First-principles data

crystal, symmetry, system, theory, remark, result, measured
orthorhombic TiIrSi, "Pnma, no. 62", -, DFT-r2SCAN, -, longest Ti–X distance (X = first-shell neighbor) 2.911 Å, -
trigonal Mo2TiSe6, "P-31m, no. 162", -, rev-vdW-DF2, -, mean atomic volume 20.6 Å^3/atom, -
titanite-type CaSi2O5, -, -, PBEsol+D3, -, calculated Eg^dir 5.204 eV, -
hexagonal titanium monosulphide (TiS), "P-6m2, no. 187", -, DFT-r2SCAN, -, unit-cell edge length a 3.267 Å; c 3.216 Å; ρ 4.465 g/cc; avg. NN distance rNN 2.479 Å; smallest first-neighbour distance of titanium 2.479 Å; longest Ti–X distance (X = first-shell neighbor) 2.479 Å, "a = 3.287, c = 3.21 Å (powder); TiS (P63/mmc): density 4.57 g/cm³ (x-ray)"
Al5Ga3N8, C222, "+1.5% uniaxial strain along [100], other dimensions held", DFT-PBEsol, -, E(ε) − E(0) 3.208 meV per atom; σ_uniaxial (tensile > 0) 7.968 GPa, -
rhombohedral Ga2B2N3As, "R3m, no. 160", -, rev-vdW-DF2, -, density of states within about 0.2 eV of the Fermi energy 0.160 states/eV per atom, -
trigonal HfVS3Te, "P3m1, no. 156", +3% isotropic strain within the (0001) plane, DFT-HSE06, "doubtful: the k-mesh, or the interpolation on it, may be too coarse", net magnetization 0.24 μB per atom, -
hexagonal YFe2C6, "P6/mmm, no. 191", at the lattice parameters of YFe2O6, optB88-vdW+U+SOC, -, net magnetization 0.77 μB per atom, -
Ti2W2C3, R-3m, -, MS1, doubtful: it includes the strain energy of another functional's geometry, formation enthalpy -0.19 eV atom⁻¹, -
orthorhombic ordered In0.5Al1.5NAs, "Cmm2, no. 35", -, DFT-PBEsol, -, density of states within about 0.2 eV of the Fermi energy 0.227 states/eV per atom, -
Cr6InP, Pm-3, on the lattice of Cr6AlP, DFT-HSE06, -, density of states within about 0.2 eV of the Fermi energy 0.517 states/eV per atom; Voigt–Reuss–Hill shear modulus 137.9 GPa; Young's modulus (Voigt–Reuss–Hill average) 361.2 GPa; C11 515.8 GPa; C12 215.7 GPa; C44 130.4 GPa, -
rhombohedral Ag3SO3F3, "R3, no. 146", -, GW (G0W0 from r²SCAN), -, calculated Eg^dir 2.286 eV, -
monoclinic Sc5TiRu8In2, "P2/m, no. 10", -, MACE-MPA-0 (machine-learned potential), without LO-TO splitting, maximum zone-center phonon frequency (no LO-TO splitting) 242 cm^-1, -
Hf2Pt3S5Se5, P3m1, -, r²SCAN+D3(BJ), -, formation enthalpy -0.96 eV atom⁻¹, -
CdAu5P, P4/mmm, -, PET-OMat-S (machine-learned potential), -, Voigt–Reuss–Hill shear modulus 13.05 GPa; Young's modulus (Voigt–Reuss–Hill average) 37.60 GPa; C11 126.3 GPa; C12 96.49 GPa; C13 94.77 GPa; C33 132.0 GPa, -
Hf2S2SeTe, Cm, Cm order with 50% unlike pairs, rVV10, -, Voigt–Reuss–Hill shear modulus 16.70 GPa; Young's modulus (Voigt–Reuss–Hill average) 43.18 GPa; highest Gamma-point phonon wavenumber of the calculated cell 317.8 cm^-1; polycrystalline Poisson's ratio ν (Hill average) 0.293, -
monoclinic C7H3F2As, "P21/m, no. 11", -, HSEsol, -, calculated Eg^dir 3.256 eV, -
trigonal Au2In2Sb, "P3m1, no. 156", -, BEEF-vdW, -, mean atomic volume 26.4 Å^3/atom, -
orthorhombic HNiS2, "Pmn21, no. 31", -, r²SCAN+D3(BJ), -, formation enthalpy -0.37 eV atom⁻¹, -
cubic Pb2HfSnO6, "Fm-3m, no. 225", -, AM05, -, calculated Eg^dir 2.539 eV, -
cubic Mg2Y6N, "Fm-3m, no. 225", -, r²SCAN+SOC, -, density of states within about 0.2 eV of the Fermi energy 0.800 states/eV per atom, -
tetragonal BeCaO2, "I-42d, no. 122", +1% isotropic strain within the (001) plane, revTPSS, -, calculated Eg^dir 4.777 eV, -
rock salt hafnium(IV) carbide, -, -, optB88-vdW, -, density of states within about 0.2 eV of the Fermi energy 0.139 states/eV per atom, -
CuAg2Sn4, C2/m, -, optPBE-vdW, -, formation enthalpy 0.03 eV atom⁻¹, -